Compound & Symmetry & System & Method & Remark & Result & observed \\
\hline
Mg$_{3}$Y$_{3}$IrZn$_{2}$ & P31m & neutral Zn vacancy defect, supercell of 27 atoms & HSE06 & - & density of states within about 0.4 eV of the Fermi level 0.701 states/eV per atom & - \\
Pd$_{2}$PtAl & P4/mmm & - & MS1 & - & density of states within about 0.4 eV of the Fermi level 0.672 states/eV per atom; energy of mixing from Pt3Al and Pd3Al in the Pm-3m structure -3.770 meV/atom & - \\
Ta$_{4}$Mo$_{2}$RuCo & R$\bar{3}$m & neutral Mo on the Ta site (next to 3 Co, 4 Mo and 1 Ru), supercell of 32 atoms & SOGGA & - & density of states within about 0.4 eV of the Fermi level 0.524 states/eV per atom; spin polarisation near the Fermi level 17.96 %; net spin moment of the cell 5.404 μB; largest spin moment on one atom 1.192 μB & - \\
Sr$_{2}$AuCu$_{3}$Sn$_{4}$ & C222 & substitutional Ba on the Sr site, 1 out of 6 & r²SCAN & - & density of states within about 0.4 eV of the Fermi level 0.394 states/eV per atom & - \\
Ba$_{2}$TmNbO$_{6}$ & Fm$\bar{3}$m & - & r²SCAN & doubtful: the cells may be in different spin or electronic states, so their differences needn't come from the stated change & density of states within about 0.4 eV of the Fermi level 0.486 states/eV per atom & - \\
Ag$_{2}$GaAl$_{6}$ & C2/m & neutral Ga on the Al site (next to 4 Ag, 7 Al and 1 Ga), supercell of 27 atoms & r²SCAN & - & density of states within about 0.4 eV of the Fermi level 0.384 states/eV per atom & - \\
MoSi2-type Ti$_{2}$Pd & I4/mmm & substitutional vanadium on the Ti site, 10% V substitution & r2SCAN-L & doubtful: the average over energy may be far from the value at the Fermi level itself, and can even change the other way & density of states within about 0.4 eV of the Fermi level 0.868 states/eV per atom & - \\
MnFe2Co2 & P3m1 & Cr substituting for Mn (next to 6 Co and 6 Mn), 16.7% Cr & GAM & doubtful & density of states within about 0.4 eV of the Fermi level 1.295 states/eV per atom; spin polarisation near the Fermi level -41.70 %; net spin moment of the cell 60.48 μB; largest spin moment on one atom 2.612 μB & - \\
Y4Ir7Ge6 & Im-3m & - & AM05 & - & density of states within about 0.4 eV of the Fermi level 0.389 states/eV per atom & - \\
Zr3Ta5C8 & Cm & neutral Zr-on-Ta antisite (site 3 of 5), 48-atom cell & HISS & - & density of states within about 0.4 eV of the Fermi level 0.202 states/eV per atom & - \\
Ag2Zn7 & P-31m & Cd substituting for Ag, 1 in 6 & EV93 & - & density of states within about 0.4 eV of the Fermi level 0.308 states/eV per atom & - \\
La$_{2}$PdSi$_{3}$ & P6/mmm & substitutional As on the Si site, 1 out of 12 & MS-B86bl & - & density of states within about 0.4 eV of the Fermi level 0.399 states/eV per atom & - \\
gamma-Nb$_{4}$N$_{3}$ & I4/mmm & substitutional Ta on the Nb site (5-fold site), 1 out of 20 & r²SCAN & - & density of states within about 0.4 eV of the Fermi level 0.374 states/eV per atom & - \\
Zr$_{2}$ZnIn & P4/mmm & - & LDA & - & density of states within about 0.4 eV of the Fermi level 0.830 states/eV per atom & - \\
MgNiSi & P4/nmm & - & WC & - & density of states within about 0.4 eV of the Fermi level 0.524 states/eV per atom & - \\
spinel MgV$_{2}$O$_{4}$ & Fd$\bar{3}$m & substitutional Ru on the Mg site, 1 out of 4 & r²SCAN & not the ground state; doubtful: the cells may differ in a second way, such as a distortion that only some of them made, so their differences needn't come from the stated change & density of states within about 0.4 eV of the Fermi level 0.502 states/eV per atom & - \\
Y$_{4}$SiGeTe$_{2}$ & P2/m & - & HSE06 & - & density of states within about 0.4 eV of the Fermi level 0.110 states/eV per atom & - \\
Hf$_{3}$Co$_{4}$Si$_{4}$ & Immm & neutral Co on the Hf site (6-fold site), supercell of 33 atoms & OFR2 & - & density of states within about 0.4 eV of the Fermi level 0.661 states/eV per atom; spin polarisation near the Fermi level -6.44 %; net spin moment of the cell 2.736 μB; largest spin moment on one atom 1.265 μB & - \\
Mn$_{3}$Ge & Pm$\bar{3}$m & - & HISS & - & density of states within about 0.4 eV of the Fermi level 0.490 states/eV per atom; spin polarisation near the Fermi level -27.53 %; largest spin moment on one atom 3.484 μB & Mn3Ge (P63/mmc): ordered moment = 2.5 μB (for Mn, roughly, at 100 K, by neutron diffraction, on a powder) \\
Ti$_{3}$Zn$_{3}$N & Fd$\bar{3}$m & substitutional Mo on the Ti site, 1 out of 12 & r²SCAN & - & density of states within about 0.4 eV of the Fermi level 0.604 states/eV per atom & - \\
TiCoAgAl & P4mm & - & GGA-PBEsol & - & density of states within about 0.4 eV of the Fermi level 0.860 states/eV per atom & - \\
Zr$_{3}$GeN & Cmcm & substitutional Sc on the Zr site (14-fold site), 1 out of 18 & r²SCAN & - & density of states within about 0.4 eV of the Fermi level 0.454 states/eV per atom & - \\
Ba$_{2}$UCoO$_{6}$ & Fm$\bar{3}$m & - & PBEsol+U & doubtful & density of states within about 0.4 eV of the Fermi level 0.377 states/eV per atom; spin polarisation near the Fermi level -99.39 % & - \\
titanium sesquioxide & Immm & substitutional N on the O site (site 1 of 2), 1 out of 27 & GGA-PBEsol & - & density of states within about 0.4 eV of the Fermi level 0.455 states/eV per atom & - \\
Hf$_{2}$Ag$_{7}$Au & Amm2 & - & r2SCAN+SOC & - & density of states within about 0.4 eV of the Fermi level 0.511 states/eV per atom & - \\
TaNb2AlB8 & P6/mmm & S substituting for B (site 2 of 2), 1 in 32 & GGA-PBEsol & - & density of states within about 0.4 eV of the Fermi level 0.288 states/eV per atom & - \\
PtAg15 & P-6m2 & neutral Ag interstitial, 32-atom cell & r2SCAN+SOC & - & density of states within about 0.4 eV of the Fermi level 0.270 states/eV per atom & - \\
Cu$_{2}$ZnAlSe$_{4}$ & I$\bar{4}$2m & - & HISS & - & density of states within about 0.4 eV of the Fermi level 0.404 states/eV per atom & - \\
TaNb3P4 & Cm & W substituting for Ta (site 2 of 2), 1 in 4 & r²SCAN & - & density of states within about 0.4 eV of the Fermi level 0.259 states/eV per atom & - \\
La$_{2}$AuGa$_{7}$ & P$\bar{4}$m2 & neutral La vacancy defect, supercell of 30 atoms & r²SCAN & - & density of states within about 0.4 eV of the Fermi level 0.318 states/eV per atom & - \\
GdNi2 & Fd-3m & - & r²SCAN & - & density of states within about 0.4 eV of the Fermi level 0.615 states/eV per atom; spin polarisation near the Fermi level 23.35 %; largest spin moment on one atom 7.204 μB & - \\
FePd$_{3}$ & I4/mmm & substitutional Ni on the Fe site, 1 out of 8 & GGA-PBEsol & - & density of states within about 0.4 eV of the Fermi level 0.984 states/eV per atom; spin polarisation near the Fermi level -32.24 %; net spin moment of the cell 29.77 μB; largest spin moment on one atom 3.291 μB & - \\